Task: estimate the HSE06 hybrid DFT result for TiZrGe₂O₈ in Immm.
Answer: calculated E_gap 3.07 eV

Q: What does PET-OMAD-S (machine-learned potential) give for LiAgZnIn in F-43m?
A: The lowest zone-center optical phonon frequency (negative if imaginary) is 107.8 cm-1.

Task: estimate the GGA-PBEsol result for AuRb₃C₄N₄ in R3c.
Answer: static relative permittivity 6.6

Task: estimate the PBEsol+D3 result for AsNO in I2₁2₁2₁.
Answer: average volume per atom 14.3 Å³ per atom

Q: What does TASK give for the cadmium gallium bismuth selenide CdGaBiSe in R3m?
A: The N(E) within ~0.2 eV of E_F is 0.013 states/eV per atom.

Q: What does GGA-PBEsol give for the yttrium palladium telluride Y₂PdTe in R3m?
A: The Debye temperature (elastic) is 243.1 K.

Task: estimate the SevenNet-l3i5+D3(BJ) (machine-learned potential) result for 18R-ZnS.
Answer: average volume per atom 19.5 Å³ per atom
In the lab, ZnS (10-layer polytype, P63mc) shows a volume of 19.76 Å³/atom (diffraction).

Task: estimate the RPA@r2SCAN result for SiP in P63mc.
Answer: formation energy from the elements 0.11 eV per atom
Experimentally, SiP (Cmc21) has a formation enthalpy of -0.321 eV/atom (298 K).

Q: What does GGA-PBEsol give for the Hf-Nb-In compound HfNbIn in I4mm (remark: without LO-TO splitting)?
A: The highest-frequency Γ mode without LO–TO splitting is 181 cm-1.

Task: estimate the GGA-PBEsol result for the Nb-Co-Ga compound NbCoGa₂ in P4/mmm (-3% [100] uniaxial strain, lateral dimensions fixed) (remark: without LO-TO splitting).
Answer: highest-frequency Γ mode without LO–TO splitting 269 cm-1

Task: estimate the r2SCAN+SOC result for Zn₅S₃SeTe in R3m.
Answer: average volume per atom 21.9 Å³ per atom

Q: What does DFT-LDA give for Al6Sn5 in R-3c (remark: doubtful: it includes the strain energy of another functional's geometry)?
A: The formation energy from the elements is 0.12 eV per atom.

Task: estimate the GGA-PBEsol result for the titanium niobium vanadium nitride TiNbV₂N₄ in P3m1.
Answer: average volume per atom 10.8 Å³ per atom

Q: What does PET-OMAD-S (machine-learned potential) give for K₂CsSbO₄ in I-42m (under 5 GPa pressure)?
A: The average volume per atom is 18.9 Å³ per atom.

Q: What does PET-OMat-S (machine-learned potential) give for the strontium manganese phosphide SrMn₂P₂ in P-3m1?
A: The formation energy from the elements is -0.66 eV per atom.

Q: What does HSEsol+SOC give for Lu2InSn3O6 in C2/m (-3% biaxial strain in the (010) plane)?
A: The average volume per atom is 15.4 Å³ per atom.